First-principles data

At the HSEsol level, ZnCr2O4 in Fd-3m shows a spin contribution to the Cr magnetic moment of 2.42 μB.
According to rVV10, Na2Be4(B2O5)(BO3)2 in P1 has a calculated minimum direct band gap of 4.66 eV.
Experimentally, SiP (Cmc21) has a band gap of 1.71 eV. At the TASK level, orthorhombic SiP in Cmc21 (on the r2SCAN+rVV10 structure) shows a calculated band gap of 1.84 eV.
In experiments on LiSrBO3 (P21/c), a = 6.476, b = 6.684 Å (diffraction, on the paper's own axes). At the LDA level, LiSrBO3 in P2_1/c shows a lattice parameter a of 6.292 Å, a unit cell dimension b of 6.621 Å, a cell parameter along the c axis of 7.494 Å and a β angle of 121.99 deg.
At the r2SCANh level, red bronze KMo3O9 in C2/m (on the r2SCAN+U structure) shows a calculated band gap of 1.09 eV.
As measured, NaVO3 (Cc) has a volume of 13.74 Å³/atom (diffraction). According to HSE06, α-sodium trioxovanadate(V) in C2/c has a cell volume per atom of 14.3 Å³/atom.
In the lab, Yb2Ti2O7 (Fd-3m) shows a = 10.003 Å (cubic pyrochlore, 15 K, neutron powder diffraction). According to PBE, ytterbium titanate in Fd-3m has a lattice parameter a of 10.118 Å.
According to vdW-DF2, neodymium scandate in Pnma has a formation enthalpy of -3.84 eV/atom.
As measured, LiCu3TiS4 (P-43m) has a = 5.506 Å (single crystal, 293 K, single-crystal X-ray diffraction). According to LDA, LiCu3TiS4 in P-43m has a lattice parameter a of 5.349 Å.
At the r2SCAN0 level, BaTe4O9 in C2/c shows an electronic part of the relative permittivity (εel) of 3.68.
Measurements on Nd4InSbS9 (tetragonal) find a band gap of 2.12 eV. At the r2SCANh level, Nd4InSbS9 in P4_32_12 (structure relaxed at the r²SCAN level) (remark: 4f levels left out) shows a calculated band gap of 3.18 eV.
As measured, ZnTe (F-43m) has a bulk modulus of 51 GPa (cubic ZnS type, mean cation polyhedral modulus, equals crystal's by symmetry). At the r2SCAN+rVV10, Reuss's bound at 300 K level, cubic zinc telluride shows a B0 of 51 GPa.
In experiments on YAlO3 (Pnma), the static permittivity is 15.7 (at 10 GHz). According to r2SCANh, YAlO3 in Pnma has a static k value of 16.3.
In the lab, Sb2Te3 (R-3m) shows a refractive index of 9 (trigonal). According to r2SCAN+D3, tellurantimony (antimony tritelluride) (remark: of the electrons alone, at long wavelengths) has a refractive index of 6.19 and a birefringence of 1.64.
Experiment gives TiAg (P4/nmm) a = 4.11 Å (tP4). At the r2SCANh level, B11 TiAg in P4/nmm shows a lattice parameter a of 2.897 Å and a cell parameter along the c axis of 8.144 Å.
At the revPBE+D3 level, V2AlC MAX phase in P63/mmc shows an elastic tensor component C33 of 369 GPa, an elastic tensor component C44 of 178 GPa and an elastic tensor component C66 of 142 GPa.
In experiments on Ca3ZrSi2O9 (P21/c), the volume is 13.05 Å³/atom (diffraction). According to r2SCAN+rVV10, Ca3ZrSi2O9 in P2_1/c has a cell volume per atom of 12.9 Å³/atom.
Measurements on HoRh (Pm-3m) find a volume of 19.26 Å³/atom (diffraction). According to r2SCAN+D4, HoRh in Pm-3m has a cell volume per atom of 19.1 Å³/atom.
According to LDA, Ag2VI3O11 in Pbca has a formation enthalpy of -0.94 eV/atom.
At the RPBE level, La4FeSb2S10 in Pbcm shows a formation enthalpy of -1.32 eV/atom.
Measurements on ThC (Fm-3m) find a = 5.338 Å (NaCl type). At the vdW-DF2 level, rock-salt thorium monocarbide in Fm-3m shows a lattice parameter a of 5.474 Å.
At the RPBE level, sursassite (Mn2Al3Si3O11(OH)3) (remark: in its own antiferromagnetic order) shows a magnetic moment of 0.00 μB per atom.
At the optB86b-vdW level, RbAuI3 in C2/m shows a calculated minimum direct band gap of 0.50 eV.
When IrO2 (P42/mnm) is measured, the formation enthalpy is -240.2 kJ/mol. At the SCAN level, rutile-type iridium dioxide shows a formation enthalpy of -0.97 eV/atom.